Q: What does PBEsol give for chalcopyrite MgSiP2?
A: The density is 2.292 g/cm³, the mean distance to the nearest neighbour is 2.322 Å, the lattice constant a is 5.735 Å, the lattice constant c is 10.08 Å and the mean distance from the P site to its 2 nearest neighbours is 2.249 Å.
As measured, MgSiP2 (I-42d) has a density of 2.3 g/cm³ (chalcopyrite, 298 K, X-ray) and a = 5.72, c = 10.11 Å.

Task: estimate the MACE-MPA-0+D3(BJ) (machine-learned potential) result for Zn5SnS6 in P3m1.
Answer: formation energy -0.76 eV/atom

Task: estimate the PET-OMat-S (machine-learned potential) result for GaBP2 in P-3m1 (remark: doubtful: it relaxed to a cell whose proportions differ from the given one's by over 8%).
Answer: volume 15.2 Å³/atom

Q: What does PET-MAD-S 1.6 (machine-learned potential) give for WZrN in Cm?
A: The bulk modulus is 241 GPa.

Task: estimate the PBE+D4 result for CuCaOSe in Pmmm.
Answer: lowest optical phonon at the zone centre (negative if imaginary) -160.7 cm⁻¹

Q: What does WC give for AlCo in P213?
A: The largest spin moment on one atom is 0.000 μB.

Q: What does r2SCAN give for FeMnCsF6 in Imma?
A: The largest spin moment on one atom is 4.540 μB.

Task: estimate the HSE06 result for an ultrathin sheet of InTe (on the lattice of InSe).
Answer: electron affinity 3.48 eV

Task: estimate the r2SCAN result for Sn2ZrPb3O9 in Pmm2.
Answer: calculated smallest direct gap 2.731 eV

Task: estimate the HSE06@PBE result for Ga4P3As in Pm.
Answer: calculated band gap 1.91 eV
Experimentally, GaP0.75As0.25 (alloy, F-43m) has a band gap of 2.12 eV (300 K, indirect, single-crystal epitaxial film, optical measurement).

Q: What does PBE give for Co2MoB4 in Immm (-2% uniaxial strain along [001])?
A: The longest distance from B to its first shell of neighbours is 2.049 Å and the mean transverse strain is 0.509 %.

Task: estimate the HSE06 result for AlYSc2O6 in R3.
Answer: calculated band gap 6.20 eV

Q: What does SevenNet-l3i5 (machine-learned potential) give for RuPdSi2 in Pmc21?
A: The volume is 14.4 Å³/atom.

Q: What does HSE06@PBE give for hexagonal BN (-1% biaxial strain in the (0001) plane)?
A: The calculated band gap is 4.86 eV.
As measured, unstrained BN (hexagonal, P63/mmc) has a band gap of 6.4 eV (approximate).

Task: estimate the LDA result for Al2InP3 in P3m1.
Answer: shear modulus (Hill average) 41.61 GPa, Young's modulus (Hill average) 106.9 GPa, elastic constant C11 145.5 GPa, elastic constant C12 54.76 GPa and elastic constant C13 46.01 GPa

Task: estimate the PBEsol result for VAlSr2O6 in P4/mmm.
Answer: density of states within about 0.2 eV of the Fermi level 0.085 states/eV per atom

Task: estimate the PBE result for ordered LiTa0.5Nb0.5O3 in C2 (+1% uniaxial strain along [010]).
Answer: longest distance from Li to its first shell of neighbours 2.074 Å and mean transverse strain -0.072 %

Task: estimate the PBE+U result for Mn3MgNa4F12 in Cmmm.
Answer: largest spin moment on one atom 4.670 μB

Q: What does PBEsol give for ordered HgS0.5Se0.5 in P3m1 (-2.4% biaxial strain in the (0001) plane)?
A: The lowest optical phonon at the zone centre (negative if imaginary) is 19.36 cm⁻¹.

Q: What does PBEsol give for an ultrathin sheet of ZrS2?
A: The mean in-plane Young's modulus of the sheet is 77.60 N/m.

Task: estimate the PBEsol result for Ag17La2 in R-3m.
Answer: bulk modulus 100 GPa

Task: estimate the LAK result for VMoS4 in P-3m1 (+1% uniaxial strain along [1-100]).
Answer: density of states within about 0.4 eV of the Fermi level 0.129 states/eV per atom, spin polarisation near the Fermi level -35.88 % and largest spin moment on one atom 0.985 μB

Task: estimate the LAK result for HfZr2N3 in Cmcm (-1% biaxial strain in the (001) plane).
Answer: density of states within about 0.4 eV of the Fermi level 0.291 states/eV per atom

Task: estimate the SevenNet-l3i5 (machine-learned potential) result for In4PO4Cl in C2/m.
Answer: formation energy -1.10 eV/atom

Task: estimate the optB88-vdW result for Rb2PtH4 in I4/mmm.
Answer: elastic constant C33 33.75 GPa, elastic constant C44 9.01 GPa, Poisson's ratio (Hill average) 0.295, longitudinal speed of sound in a polycrystal 2.522 km/s, transverse speed of sound in a polycrystal 1.360 km/s and elastic Debye temperature 164.8 K

Task: estimate the PBEsol result for WTaTiSi6 in P2 (+3% uniaxial strain along [001]).
Answer: density of states within about 0.2 eV of the Fermi level 0.351 states/eV per atom, energy relative to the unstrained cell 13.04 meV/atom and uniaxial stress, positive in tension 9.896 GPa

Q: What does LDA give for TaK2F4Cl2 in P4/mmm (remark: doubtful)?
A: The density of states within about 0.2 eV of the Fermi level is 0.765 states/eV per atom.

Q: What does PBE0 give for ordered CdS0.5Se0.5 in Cm (+1% biaxial strain in the (100) plane, other dimensions held)?
A: The calculated band gap is 2.30 eV.

Q: What does PBEsol give for FeMnV2 in P4/mmm?
A: The formation energy is -0.24 eV/atom.

Task: estimate the HSE06@PBE result for rock-salt BaSe in Fm-3m (-0.75% biaxial strain in the (001) plane).
Answer: calculated smallest direct gap 2.929 eV
When unstrained BaSe (NaCl structure, Fm-3m) is measured, the smallest direct gap is 3.66 eV (2 K, at X).

Task: estimate the MACE-MPA-0 (machine-learned potential) result for Mg3CoO4 in Pm.
Answer: shear modulus (Hill average) 48.06 GPa, Young's modulus (Hill average) 127.9 GPa, highest zone-centre vibration of the computed cell 523.2 cm⁻¹, Poisson's ratio (Hill average) 0.331, longitudinal speed of sound in a polycrystal 7.544 km/s and transverse speed of sound in a polycrystal 3.793 km/s

Task: estimate the RPBE result for 6H-ZnSe.
Answer: hole mass (harmonic mean over directions) 0.274 m_e
Experiment gives ZnSe (F-43m) a hole mass of 0.6 m_e (density-of-states).